Computed values

| Crystal | Symmetry | System | observed | Functional | Remark | Result |
|---|---|---|---|---|---|---|
| D03-ordered Fe<sub>3</sub>Al | - | +2% (001) biaxial strain | unstrained Fe3Al (Fm-3m): saturation moment per atom 1.3 μB | WC | - | magnetic moment 1.54 μB/atom |
| Ag3Tl2BiO6 | C2/m | +0.8% biaxial strain in the (100) plane | - | TASK | - | computed smallest direct gap 2.134 eV |
| trigonal Zn<sub>2</sub>InSb<sub>2</sub> | P-3m1, trigonal | - | - | PET-OMat-S (machine-learned potential) | without LO-TO splitting | highest zone-center phonon 142 cm-1 |
| Li2GaVO4 | I-4 | - | - | TASK | doubtful | electron effective mass 2.34 m_e |
| tetragonal MgAg<sub>2</sub>SbS<sub>4</sub> | I-42m, tetragonal | - | - | vdW-DF3-opt1 | - | formation energy -0.46 eV/atom |
| monoclinic ordered CdI<sub>1.5</sub>Cl<sub>1.5</sub> | C2, monoclinic | +2% (001) biaxial strain | - | sX-LDA | - | computed band gap 2.96 eV |
| orthorhombic La<sub>2</sub>RhNi<sub>2</sub> | Immm, orthorhombic | - | - | HSE | - | density of states within about 0.2 eV of the Fermi level 0.478 states/eV per atom |
| tetragonal ScTaO<sub>4</sub> | I-4m2, tetragonal | - | - | HSE | - | volume 13.1 Å³/atom |
| monoclinic ordered In<sub>0.5</sub>Ga<sub>0.5</sub>S<sub>0.5</sub>Te<sub>0.5</sub> | Pm, monoclinic | - | - | GGA-PBEsol | - | volume 25.8 Å³/atom |
| orthorhombic ordered ZrNbAl<sub>0.5</sub>Ga<sub>0.5</sub> | Cmcm, orthorhombic | - | - | PET-MAD-S 1.6 (machine-learned potential) | - | formation energy -0.42 eV/atom |
| tetragonal ReAlPb | I4mm, tetragonal | - | - | GGA-PBEsol | - | density 13.40 g/cm³; mean distance to the nearest neighbour 2.698 Å; lattice constant a 3.386 Å; lattice constant c 9.089 Å; mean distance from the Pb site to its 10 nearest neighbours 2.920 Å |
| Sr2Cu2HgO2Se2 | I4/mmm | - | - | HSE | - | bulk modulus 69 GPa |
| Cu3Au-type Mn<sub>3</sub>Ge | - | +1% (001) biaxial strain | - | GGA-PBEsol | without LO-TO splitting | highest zone-center phonon 306 cm-1 |
| tetragonal CuAl<sub>5</sub> | I4/mcm, tetragonal | - | - | r²SCAN+SOC | - | volume 16.1 Å³/atom |
| tetragonal InPtAl<sub>5</sub> | P4/mmm, tetragonal | - | - | r²SCAN+rVV10 | - | volume 17.9 Å³/atom |
| CoW | Pm-3m | - | - | HSE12s | not the ground state | computed band gap 0.00 eV |
| orthorhombic TiIrCu | Cmcm, orthorhombic | - | - | GGA-PBEsol | - | lowest optical phonon at the zone centre (negative if imaginary) 17.80 cm⁻¹ |
| monoclinic Li<sub>2</sub>ZnSnS<sub>2</sub>Se<sub>2</sub> | C2, monoclinic | - | - | HSE | - | computed band gap 2.49 eV |
| cubic Laves phase NbCr<sub>2</sub> | - | under uniaxial strain of -1.2% in the [110] direction | unstrained NbCr2 (Fd-3m): volume 14.13 Å³/atom (diffraction) | r²SCAN | - | volume 13.7 Å³/atom |
| K2TeBr4 | I4/mmm | - | - | r²SCAN | - | static dielectric constant 7.2 |
| trigonal AlGeTe<sub>3</sub> | P-31m, trigonal | at the lattice parameters of AlSiTe<sub>3</sub> | - | rVV10 | without LO-TO splitting | highest zone-center phonon 275 cm-1 |
| trigonal Y<sub>2</sub>HfP<sub>3</sub> | P-3m1, trigonal | - | - | PET-OMAD-S (machine-learned potential) | - | volume 20.2 Å³/atom |
| hexagonal KO | P-6m2, hexagonal | - | KO (Cmce): volume 19.10 Å³/atom (diffraction) | MACE-MPA-0+D3(BJ) (machine-learned potential) | - | volume 18.4 Å³/atom |
| Mg2AgAlS4 | I-42m | - | - | DFT-LDA | - | computed smallest direct gap 2.487 eV |
| cubic Mo<sub>6</sub>AlSi | Pm-3, cubic | - | - | r²SCAN | - | formation energy -0.30 eV/atom |
| Au2Ni3AgIn2 | C222 | - | - | vdW-DF-cx | - | volume 15.3 Å³/atom |
| In2Al2P3As | P-4m2 | - | - | r²SCAN | - | formation energy -0.53 eV/atom |
| rhombohedral Cd<sub>3</sub>S<sub>2</sub>Se | R3m, rhombohedral | - | - | HSE | - | volume 26.6 Å³/atom |
| rhombohedral WSTe | R3m, rhombohedral | - | - | HSE06+D3(BJ) | - | computed smallest direct gap 1.983 eV |
| CaLaLiS3 | C2/m | - | - | DD-r²SCANH+SOC | - | computed smallest direct gap 3.391 eV |
| monoclinic LuBiO<sub>4</sub> | C2/c, monoclinic | - | - | GGA-PBEsol | - | formation energy -2.05 eV/atom |
| rhombohedral NiPtO<sub>3</sub> | R-3, rhombohedral | - | - | r²SCAN | - | electron effective mass 3.00 m_e |